First-principles data

In the lab, SiO2 (C2/c) shows a volume of 12.67 Å³/atom (298 K, diffraction). MACE-MPA-0 (machine-learned potential) predicts that moganite (SiO2) (C2/c) has a volume per atom of 14 Å³ per atom.

PBEsol+DMFT predicts that Ga substituting for Pt in CrPtPd6 (P4/mmm) (1 in 4) has a maximum long-time d-shell magnetic moment in the paramagnetic phase of 4.297 μB and a max. d-shell μ_inst of 4.391 μB.

DFT (r2SCAN) predicts that a neutral F-site vacancy in SrMn2F6 (strontium manganese fluoride) (P-31m) (27-atom cell) has a largest displacement of a host atom of 0.129 Å.

DFT (r2SCAN) gives SrPb3Ba2B2N6 (I4mm) a ρ of 6.773 g/cm^3, a mean nearest-neighbour distance of 1.936 Å, an a-axis length of 5.741 Å, a lattice parameter c of 16.21 Å, a nearest-neighbor distance averaged over Sr atoms of 2.523 Å and a nearest-neighbor distance averaged over Pb atoms of 2.260 Å.

As measured, undoped Na2Ga2GeS6 (Fdd2) has a band gap of 3.1 eV. DFT (PBEsol) gives Pb replacing Ge in Na2Ga2GeS6 (Fdd2) (1 in 4) a theoretical widest band gap in the vicinity of the Fermi level of 1.712 eV and a theoretical energy separation between the highest filled and lowest empty states of 1.712 eV.

Experiment gives NaSe (P63/mmc) a formation enthalpy of -193.9 kJ/mol (reaction calorimetry in liquid ammonia). DFT (r2SCAN) gives NaSe (P63/mmc) an E_f of -1.0 eV per atom.

DFT (r2SCAN) gives Fr2NaFeCl6 (francium sodium iron chloride) (Fm-3m) a highest spin moment of any atom of 4.073 μB.

DFT (PBEsol) predicts that intermetallic MoRu6Al5 (Immm) has a bulk modulus B_0 of 236 GPa.

HSE06+D3(BJ) gives a sheet of W2SeTe3 (Pm) (4 layers) a theoretical E_gap of 0.0 eV.

MACE-MPA-0 (machine-learned potential) gives Ta2MoGe2Si4(001) (C2) (6.6 Å film) a γ_surf of 1.6 J m⁻².

HISS gives BaAg2SiSe2Te2(100) (C2) (3.7 Å film) an electron affinity χ of 3.3 eV.

DFT (PBEsol) gives the (100) surface plane of SrIr2Ge2 (strontium iridium germanide) (I4/mmm) (6.3 Å film) an electron work function of 3.9 eV.

BLYP gives In4Ga2P3Sb3 (C2) a theoretical energy separation between the highest filled and lowest empty states of 0.026 eV.

DFT (r2SCAN) predicts that the (110) surface of FeCo4Al3 (P4/mmm) (6.0 Å film) has a net magnetization of 0.9 μ_B/atom.

DFT (PBEsol) predicts that intermetallic W5Mo4 (I4/mmm) has a density of states N(E) averaged over approximately E_F ± 0.4 eV of 0.551 states/eV per atom.

vdW-DF-C09 gives N substituting for S (site 2 of 5) in Hf2TaS5Te (P1) (1 in 20) (remark: doubtful: it includes the strain energy of another functional's geometry) a ΔE_sub of 0.3 eV.

hybrid DFT (HSE06) predicts that a neutral C-site vacancy (site 1 of 2) in Ti8C3N2 (C2/m) (26-atom cell) has a density of states N(E) averaged over approximately E_F ± 0.4 eV of 0.451 states/eV per atom.

DFT (r2SCAN) predicts that intermetallic SrMg2In9 (P4/mmm) has an a-axis length of 4.646 Å and a lattice parameter c of 14.21 Å.

PET-OMat-S (machine-learned potential) gives NdPdGe2 (Cmcm) a volume per atom of 21 Å³ per atom.

DFT (r2SCAN) gives a neutral Pd-site vacancy (site 2 of 5) in intermetallic HfPd14Ag (P4/mmm) (32-atom cell) a density of states N(E) averaged over approximately E_F ± 0.4 eV of 1.034 states/eV per atom.

hybrid DFT (HSE06) gives intermetallic Ru2Pt2NiAl5(110) (P4/mmm) (6.4 Å film) a theoretical E_gap of 0.0 eV.

SCAN+rVV10 gives I replacing Te (site 3 of 4) in Cd5ZnS2Te4 (P1) (1 in 8) a theoretical widest band gap in the vicinity of the Fermi level of 0.875 eV and a theoretical energy separation between the highest filled and lowest empty states of 0.000 eV.

PET-OMat-S (machine-learned potential) gives neutral H in an interstitial position in Hf6N5 (hafnium nitride) (C2/m) (33-atom cell, N-rich) an E_f of -0.2 eV.

When bulk TaNO (P21/c) is measured, the smallest direct gap is 2.67 eV (powder, optical). WC predicts that beta-TaNO(100) (P21/c) (9.8 Å film) has a theoretical minimum direct band gap of 1.638 eV.